formula, space group, experiment, theory, remark, volume [Å³ per atom]
C2MoV, P-3m1, -, r2SCAN, -, 9.9
LiCu3, R-3m, -, PBEsol, -, 11.4
Ru4NiAl5, C2/m, -, r2SCAN, -, 13.0
Cd4S3Se, Amm2, -, HSE06, -, 27.7
Co2Ni3Pd2, Imm2, -, PET-OMat-S (machine-learned potential), -, 12.2
Ba4HfO12RuSn2, R-3m, -, r2SCAN, -, 14.9
ZrMnIrGe, F-43m, -, HSE06, -, 14.8
Co3Nb4, P6/mmm, -, PET-OMat-S (machine-learned potential), -, 14.8
SrCa3Ru2Ga2, Cm, -, HSE03, -, 29.9
NbRu12Ta3, Im-3m, -, HSE06, -, 14.3
antiperovskite Ca3OSn, -, volume = 22.59 Å³/atom (diffraction), AM05, -, 22.0
Nb5Ta2, R-3m, -, MACE-MPA-0 (machine-learned potential), -, 18.3
GeSi3, Pmmn, -, HSE06, -, 20.7
AlB3Ga2N6, P31m, -, PET-OMat-S (machine-learned potential), -, 8.7
Ni9W4, R-3m, -, MEAM (force field), doubtful: it relaxed to a cell whose proportions differ from the given one's by over 8%, 12.4
Cr4FeIr4, Imm2, -, MACE-MPA-0 (machine-learned potential), -, 13.1
AgAl3Cu3, R3m, -, r2SCAN, -, 14.2
Cd3HgS3Se, Amm2, -, PBEsol, -, 25.8
GeN8Si4Sn, Pm, -, GFN1-xTB (tight binding), -, 11.7
CuPtSb, F-43m, -, r2SCAN, -, 18.9
W3IrPtAl3, P3, -, PET-OMAD-S (machine-learned potential), -, 14.9
LaCoZn, P-62m, -, r2SCAN, -, 19.1
Ca3In2Mg3, P-62m, -, PBEsol, -, 28.6
GeSe8SiZn4, I-4, -, PET-OMAD-S (machine-learned potential), -, 22.9
Ge5Si3, Cm, -, r2SCAN, -, 21.6
Hf5Zr3S4, Cm, -, PBEsol, -, 19.1
NaIO3, Pnma, volume = 14.94 Å³/atom (diffraction), MACE-MPA-0 (machine-learned potential), -, 15.7
GeIrPd, P4/nmm, -, MACE-MPA-0 (machine-learned potential), -, 16.1
NbRh3, Pm-3m, volume = 14.34 Å³/atom (diffraction), PET-OMat-S (machine-learned potential), -, 14.8
RuSc2Sn, P4/mmm, -, r2SCAN+SOC, -, 19.5
Y3Pt, Pnma, -, PBEsol, -, 26.6
Cu4ZnCdGe2Se8, Amm2, -, PET-OMat-S (machine-learned potential), -, 23.2